Simulation summary

| Formula | Symmetry | Case | Theory | Remark | Result | observed |
|---|---|---|---|---|---|---|
| MgIrGe | P-62m, no. 189 | gallium incorporated on the germanium sublattice (next to 3 Ir and 6 Mg), 1/9 substitution | LDA | doubtful: it includes the strain energy of another functional's geometry | substitutional energy 0.12 eV | - |
| Ba6ZrS8 | Fm-3m, no. 225 | arsenic incorporated on the sulfur sublattice (5-fold site), 1/16 substitution | mBEEF | - | total spin magnetic moment of the cell 1.002 Bohr magnetons; largest local spin magnetic moment μ_spin 0.352 Bohr magnetons | - |
| Sr2ZrTaO6 | Fm-3m, no. 225 | - | HSE06 | - | enthalpy of formation -3.13 eV atom⁻¹ | - |
| Bi2O2BrI | P4mm | sheet, 1 layer | r²SCAN+D3(BJ) | - | electron effective mass m* 0.23 m_e | - |
| WMo2VTe8 | Pmm2, no. 25 | - | HSE06 | - | density of electronic states g(E) within roughly 0.4 eV on either side of the Fermi level 0.261 states/eV per atom; spin polarization P close to the Fermi level -21.83 %; largest local spin magnetic moment μ_spin 1.669 Bohr magnetons | - |
| (100) WSi2C3 surface | Imm2, no. 44 | t_film = 6.1 Å | EV93 | - | density of electronic states g(E) within roughly 0.2 eV on either side of the Fermi level 0.431 states/eV per atom | - |
| SrYAuSe3 | - | (010) film, about 8 Å thick (on the ordered crystal's own axes), with S for the outermost Se | rev-vdW-DF2 | - | valence band maximum below the vacuum level 5.72 eV | - |
| Ga2AlAs3 | C2 | (100) surface, 12.0 Å film | r2SCAN | - | surface energy per unit area 0.81 J/m² | - |
| RbPbTlBr6 | P312, no. 149 | - | r2SCAN | - | cell volume per atom 40.4 Å3/atom | - |
| AgHgS | C2/m | - | mBEEF | doubtful: it relaxed to a cell whose proportions differ from the given one's by over 8% | cell volume per atom 28.0 Å3/atom | - |
| (10-10) Sc2ZrO surface | P6_3/mmc, no. 194 | t_film = 5.4 Å | PBEsol | - | vacuum work function 3.21 eV | - |
| (110) TiNbVSn surface | F-43m, no. 216 | t_film = 9.1 Å | GAM | doubtful: it includes the strain energy of another functional's geometry | surface energy per unit area 2.11 J/m² | - |
| MnFe3Co2 | Cmmm, no. 65 | - | PBEsol | - | speed of sound (longitudinal, polycrystalline) 6.550 km s⁻¹; polycrystalline transverse sound velocity 3.552 km s⁻¹; elastic Debye temperature θD 530.9 K | - |
| (010) bismuth tantalate surface | Cm, no. 8 | t_film = 3.9 Å | HISS | - | calculated lowest direct bandgap 5.156 eV | bulk BiTaO4 (P-1): band gap = 3.06 eV (powder, UV-vis diffuse reflectance) |
| (101) MgCoB surface | P4/nmm, no. 129 | t_film = 11.9 Å | r2SCAN | - | vacuum work function 4.75 eV | - |
| (110) Pd8SbSe2 surface | C2/m, no. 12 | t_film = 7.7 Å | HSE06 | - | calculated bandgap energy 0.00 eV | - |
| Cr4InAlC2 | P-6m2, no. 187 | neutral carbon-on-aluminum antisite defect, 32-site supercell | PBEsol | - | density of electronic states g(E) within roughly 0.4 eV on either side of the Fermi level 0.853 states/eV per atom; spin polarization P close to the Fermi level 1.90 %; total spin magnetic moment of the cell 0.593 Bohr magnetons; largest local spin magnetic moment μ_spin 0.626 Bohr magnetons | - |
| NiBi2O6 | P4_2/mnm, no. 136 | - | r2SCAN | - | calculated bandgap energy 0.00 eV | - |
| Cd3S2Te | P3m1 | (11-20) surface, 8.5 Å film | HSE06 | - | calculated bandgap energy 2.21 eV | - |
| Ti6MoCo5 | C2/m, no. 12 | iridium incorporated on the cobalt sublattice (site 2 of 3), 1/15 substitution | r2SCAN | doubtful: the cells may be in different spin or electronic states, so their differences needn't come from the stated change | cell parameter a 4.274 Å; unit-cell edge length b 12.81 Å; cell length c 6.038 Å; mean distance between the dopant and its 14 nearest neighbours 2.808 Å; ΔV/V (per-atom volumes) 3.625 % | - |
| Hf2CrSi2 | P4/mbm, no. 127 | neutral interstitial oxygen atom, 30-site supercell | HISS | - | density of electronic states g(E) within roughly 0.4 eV on either side of the Fermi level 0.381 states/eV per atom; spin polarization P close to the Fermi level -31.64 %; total spin magnetic moment of the cell 18.52 Bohr magnetons; largest local spin magnetic moment μ_spin 3.520 Bohr magnetons | - |
| Fe9PtPdNi | Amm2, no. 38 | - | HSE06 | - | largest local spin magnetic moment μ_spin 3.258 Bohr magnetons | - |
| Mg6MnFeO8 | P4/mmm, no. 123 | - | OFR2 | - | density of electronic states g(E) within roughly 0.4 eV on either side of the Fermi level 0.201 states/eV per atom; spin polarization P close to the Fermi level 95.43 %; largest local spin magnetic moment μ_spin 4.341 Bohr magnetons | - |
| (100) Sc2Ti2Sn2O surface | I4/mmm, no. 139 | t_film = 6.2 Å | HSE06 | - | calculated bandgap energy 0.00 eV | - |
| Ru3NiAl4 | I4/mmm, no. 139 | iron incorporated on the nickel sublattice, 1/4 substitution | PBEsol | - | cell parameter a 4.166 Å; cell length c 11.83 Å; mean distance between the dopant and its 8 nearest neighbours 2.548 Å; ΔV/V (per-atom volumes) 0.082 % | - |
| CaCoMnGe2 | I-4m2 | - | PBEsol+SOC | - | density of electronic states g(E) within roughly 0.2 eV on either side of the Fermi level 0.514 states/eV per atom; largest local spin magnetic moment μ_spin 2.413 Bohr magnetons; largest single-atom μ_orb (magnitude) 0.022 Bohr magnetons | - |
| Sc2Pt4AlGe | Amm2 | neutral Pt vacancy (next to 1 Al, 2 Ge, 4 Pt and 4 Sc), 24-atom cell | TM | - | density of electronic states g(E) within roughly 0.4 eV on either side of the Fermi level 0.356 states/eV per atom | - |
| (010) Rb2Cu2ZrS4 surface | C2/m, no. 12 | t_film = 5.7 Å | r2SCAN | - | E_vac − E_CBM 2.26 eV | - |
| Mg4HgSeTe4 | I-4, no. 82 | - | r2SCAN | - | orientationally averaged effective hole mass (harmonic average) 0.495 m_e; modulus of rigidity (Hill average) 14.58 GPa; modulus of elasticity (Hill average) 39.03 GPa; C11 56.23 GPa; C12 30.38 GPa; C13 34.63 GPa | - |
| Sn3Si3C4Ge2 | Cm, no. 8 | neutral germanium-on-tin antisite defect (next to 4 C), 36-site supercell | r2SCAN | - | density of electronic states g(E) within roughly 0.4 eV on either side of the Fermi level 0.138 states/eV per atom | - |
| (010) SrZn2Al5 surface | Immm, no. 71 | t_film = 7.3 Å | r2SCAN | doubtful | density of electronic states g(E) within roughly 0.2 eV on either side of the Fermi level 0.469 states/eV per atom | - |
| SrIr2GaSn | P4/nmm, no. 129 | - | LDA | - | density of electronic states g(E) within roughly 0.4 eV on either side of the Fermi level 0.438 states/eV per atom | - |